Calculated properties

Calculations on CuPt-ordered AsGa<sub>2</sub>P ((11-20) biaxial strain, ε = -0.75%) with GFN1-xTB (tight binding) yield a volume of 22.9 Å³/atom.
With PBE, we obtain for C<sub>2</sub>GeSi<sub>3</sub> in P6<sub>3</sub>mc a formation energy of 0.23 eV/atom.
Calculations on InN<sub>4</sub>Sc<sub>3</sub> in P2<sub>1</sub>/m (uniaxial strain ∥ [100]: -0.75%) with r2SCAN yield a hole mass (harmonic mean over directions) of 0.546 m_e, an energy relative to the unstrained cell of 0.799 meV/atom and a uniaxial stress, positive in tension of -2.643 GPa.
With PET-OMat-S (machine-learned potential), we obtain for TaNb2VO10 in Amm2 (+2% biaxial strain in the (100) plane) a volume of 17.7 Å³/atom.
With MACE-MPA-0 (machine-learned potential), we obtain for ZrS<sub>2</sub> (zirconium disulphide) in P4<sub>2</sub>/nmc a formation energy of -1.31 eV/atom. In experiments on ZrS2 (P-3m1), the formation enthalpy is -573 kJ/mol (powder, assessed value from the OECD NEA thermochemical review).
With PBE, we obtain for ScNbO<sub>4</sub> (scandium orthoniobate) in P-4m2 (remark: doubtful) an electron effective mass of 0.64 m_e.
Calculations on BiRuFe2O6 in R3 with PBE yield a formation energy of -1.06 eV/atom.
With PW91, we obtain for PtSiTi in F-43m ((001) biaxial strain, ε = -2.4%) a volume of 16.8 Å³/atom.
With HSE06, we obtain for HfNiSi in F-43m (under 4 GPa) a calculated band gap of 0.90 eV.
Calculations on CoNiGeSi in P21/m with PBEsol yield a density of states within about 0.2 eV of the Fermi level of 0.367 states/eV per atom.
Calculations on Br<sub>3</sub>Cl<sub>3</sub>K<sub>2</sub>Re in R3m with MACE-MPA-0 (machine-learned potential) yield a lowest optical phonon at the zone centre (negative if imaginary) of -28.04 cm⁻¹.
With r2SCAN, we obtain for Hg2Zn2S3Se in P3m1 a density of 6.249 g/cm³, a mean distance to the nearest neighbour of 2.439 Å, a lattice constant a of 4.028 Å, a lattice constant c of 13.38 Å and a mean distance from the Hg site to its 4 nearest neighbours of 2.540 Å.
With PBEsol, we obtain for trigonal ReWS₃Te in P3m1, No. 156 (remark: doubtful: it includes the strain energy of another functional's geometry) a formation energy of -0.37 eV/atom.
Calculations on Mo<sub>4</sub>Si<sub>8</sub>Ti<sub>3</sub>Zr in C2 (uniaxial strain ∥ [100]: -1.5%) with PBEsol yield a density of states within about 0.4 eV of the Fermi level of 0.608 states/eV per atom, an energy relative to the unstrained cell of 1.186 meV/atom and a uniaxial stress, positive in tension of -1.253 GPa.
With r2SCAN, we obtain for Ge<sub>5</sub>N<sub>8</sub>Si in Pm ((001) biaxial strain, ε = -3%) a lattice constant a of 7.724 Å, a lattice constant b of 2.962 Å, a lattice constant c of 8.058 Å, a density of 5.158 g/cm³, a mean distance to the nearest neighbour of 1.784 Å and a shortest distance from Si to its first shell of neighbours of 1.731 Å.
Calculations on O<sub>8</sub>Si<sub>2</sub>SnTi in Pmmm with r2SCAN yield a hole mass (harmonic mean over directions) of 1.640 m_e.
Calculations on B27 iron monoboride ((001) biaxial strain, ε = -2%) with PBE yield a volume of 7.8 Å³/atom. In the lab, unstrained FeB (Pnma) shows a volume of 8.23 Å³/atom (300 K, diffraction).
Calculations on orthorhombic CrLaRbO₄ in Pbcm, No. 57 with r2SCAN yield a magnetic moment of 0.00 μB/atom.
With PBEsol, we obtain for EuGe2-type calcium disilicide a lattice constant a of 3.870 Å, a lattice constant c of 4.832 Å, a density of 2.551 g/cm³, a mean distance to the nearest neighbour of 2.589 Å, a shortest distance from Si to its first shell of neighbours of 2.385 Å and a longest distance from Si to its first shell of neighbours of 2.385 Å. Experimentally, it has a = 3.85, c = 5.2 Å (diffraction). Experimentally, CaSi2 (C12, R-3m) has a density of 2.5 g/cm³.
Calculations on CoFe<sub>3</sub>Ni<sub>8</sub> in Pmmm ((001) biaxial strain, ε = -2.4%) with PBEsol yield a magnetic moment of 1.25 μB/atom.
Calculations on Cd2SeTe in R3m (-1.2% biaxial strain in the (0001) plane) with PBEsol yield an energy relative to the unstrained cell of 2.445 meV/atom and a mean in-plane stress, positive in tension of -0.946 GPa.
With SevenNet-l3i5 (machine-learned potential), we obtain for GeIrRuSi in P4mm ((001) biaxial strain, ε = -0.5%) an energy relative to the unstrained cell of 0.537 meV/atom and a mean in-plane stress, positive in tension of -1.219 GPa.
With LDA, we obtain for InNaO in P4/mmm a density of states within about 0.2 eV of the Fermi level of 0.219 states/eV per atom and a mean Fermi velocity of 5.179 10⁵ m/s.
Calculations on ScYO3 in R3c (-0.75% uniaxial strain along [0001]) with r2SCAN yield a mean transverse strain of 0.159 %.
Calculations on CdSnSb2 in I-42d with PET-OMat-S (machine-learned potential) yield an elastic constant C44 of 18.62 GPa, a Poisson's ratio (Hill average) of 0.354, a longitudinal speed of sound in a polycrystal of 3.161 km/s, a transverse speed of sound in a polycrystal of 1.504 km/s and an elastic Debye temperature of 152.1 K.
With PBEsol, we obtain for TaN (tantalum(III) nitride) in P6<sub>3</sub>mc a volume of 12.8 Å³/atom. In experiments on TaN (P6/mmm), the volume is 11.31 Å³/atom (diffraction).
Calculations on AsBrHgZn in R3m with PBEsol yield a volume of 28.9 Å³/atom.
With optB88-vdW, we obtain for ZnSiN<sub>2</sub> (zinc silicon nitride) in P3m1 a lowest optical phonon at the zone centre (negative if imaginary) of 170.7 cm⁻¹.
Calculations on Nb<sub>2</sub>PdS<sub>6</sub> in C2/m with LDA yield a density of states within about 0.2 eV of the Fermi level of 0.163 states/eV per atom.
With HSE06@PBE, we obtain for CsH<sub>4</sub>LiO<sub>5</sub>S in Cm ((001) biaxial strain, ε = -1.5%) a calculated band gap of 5.88 eV.
Calculations on Rb2CrTlF6 in Fm-3m with PBE yield a largest spin moment on one atom of 2.829 μB.
Calculations on alpha-Ga2O3 in R-3c (-1.5% biaxial strain in the (0001) plane) with optB88-vdW yield a hole mass (harmonic mean over directions) of 1.295 m_e.